Computed values

Q: What does r2SCAN, for one domain at 0 K give for BiCd2O2(AsO4) in Cmc21?
A: The magnitude of the longitudinal piezoelectric coefficient d33 along c is 5.0 pC/N.

Q: What does r2SCAN+rVV10 give for zirconium trisulfide (ZrS3) in P21/m (remark: without LO-TO splitting)?
A: The highest-frequency Γ mode without LO–TO splitting is 537 1/cm.
In experiments on ZrS3 (P21/m), the highest zone-centre phonon is 527 cm⁻¹ (298 K, Ag mode, Raman).

Task: estimate the r²SCAN result for Tl2TeO4 in C2/c.
Answer: mean atomic volume 17.6 Å3/atom

Task: estimate the r²SCAN result for Zr2TiGeO8 in Cmmm.
Answer: net magnetization 0.00 μ_B/atom

Task: estimate the r2SCAN+rVV10 result for Y3Ru2Ge3 in Cmcm.
Answer: transport spin polarization (negative if minority spins dominate) 0.0 %, root mean square Fermi velocity 3.02 10⁵ m/s, lowest plasma frequency ωp along any direction 1.76 eV, resistivity scaling figure of merit ρ0 × λ 33.6 10⁻¹⁶ Ω m², resistivity times electron mean free path along the axis where the product is smallest 21.9 10⁻¹⁶ Ω m² and worst-axis ρλ product 48.1 10⁻¹⁶ Ω m²

Task: estimate the r²SCAN result for Li8SrPt in Fm-3m.
Answer: ω_max(Γ) without LO-TO splitting 477 1/cm and lowest optic-mode frequency ω_opt,min -60 1/cm

Task: estimate the r²SCAN result for Y2MgTlPb2 in Immm.
Answer: ΔHf -0.49 eV atom⁻¹

Q: What does r²SCAN give for Li4MnVO8 in F-43m?
A: The mass density is 3.13 g cm⁻³, the energy above the lowest-energy combination of other phases is 109 meV per atom and the atomization energy per atom is 4.69 eV atom⁻¹.

Task: estimate the r2SCAN+rVV10 result for RbBiCl2F2 in P21/m.
Answer: net magnetization 0.00 μ_B/atom

Q: What does r²SCAN give for Zr5Te4 in I4/m?
A: The mean atomic volume is 25.4 Å3/atom.
In experiments on it, the volume is 24.74 Å³/atom (293 K, diffraction).

Task: estimate the HSE06 result for calcium gallate (CaGa2O4) in Fd-3m.
Answer: net magnetization 0.00 μ_B/atom

Task: estimate the HSE06+D3 result for Ca2MgTe2I2 in R-3m.
Answer: theoretical smallest direct gap 3.71 eV, mass density 4.60 g cm⁻³ and energy above the lowest-energy combination of other phases 20 meV per atom